r2SCAN+rVV10 run on ordered Mg0.5Zn0.5Te(11-20) surface (space group P3m1), 6.7 Å thin film finished: theoretical minimum direct band gap = 2.694 eV
rev-vdW-DF2 run on GeBi2Se4 (space group R3m) finished: theoretical minimum direct band gap = 0.350 eV
PBE run on LiNbO2 (space group P63/mmc), (11-20) surface, 7.2 Å film finished: theoretical minimum direct band gap = 0.415 eV
PBE run on LiNbO3-type LiTaO3(11-20) surface, 7.7 Å thin film finished: theoretical minimum direct band gap = 3.056 eV [lab value: bulk LiTaO3 (R3c): smallest direct gap 4.9 eV (298 K)]
HSE06@PBE run on WMoS3Se (space group Cm), two-dimensional crystal, 1L finished: theoretical minimum direct band gap = 2.263 eV
PBE run on Hf4CP4 (space group I4/mmm), (100) surface, 9.1 Å film (remark: doubtful: the gap is so narrow that the bands may be crossed or inverted) finished: theoretical minimum direct band gap = 0.121 eV
r2SCAN+rVV10 run on cubic AlN(1 1 0) surface (space group F-43m), 7.7 Å thin film finished: theoretical minimum direct band gap = 3.275 eV [lab value: AlN (F-43m): smallest direct gap 5.93 eV (film, spectroscopic ellipsometry)]
PBE0@PBE run on alpha-GeS, two-dimensional crystal, 1L finished: theoretical minimum direct band gap = 3.146 eV [lab value: bulk GeS (Pnma): smallest direct gap 1.7 eV (single crystal, 20 K, photoreflectance)]
HSE06@PBE run on cubic ZnS(1 1 0) surface, 9.5 Å thin film finished: theoretical minimum direct band gap = 3.617 eV [lab value: bulk ZnS (cubic, F-43m): band gap 3.67 eV (298 K)]
HSE06@PBE run on GeSi2N4(0 1 0) surface (space group P21/m), 7.4 Å thin film finished: theoretical minimum direct band gap = 2.342 eV
HSE06 run on delta-CsPbI3(0 1 0) surface, 9.5 Å thin film finished: theoretical minimum direct band gap = 3.499 eV
HSE06@PBE run on zinc-blende HfC finished: theoretical minimum direct band gap = 1.009 eV
PW91 run on Y2ScGaN4 (yttrium scandium gallium nitride) (space group Cm), (0 1 0) slab, 6.5 Å thin film finished: theoretical minimum direct band gap = 1.399 eV
rev-vdW-DF2 run on PbBrI (space group R3m) finished: theoretical minimum direct band gap = 2.316 eV
r2SCAN+D4 run on Mg3ZnO4 (space group P3m1), (11-20) surface, 8.2 Å film finished: theoretical minimum direct band gap = 2.772 eV
PBE0@PBE run on Li2Bi2Se3S(1 0 0) surface (space group Imm2), 11.2 Å thin film finished: theoretical minimum direct band gap = 1.952 eV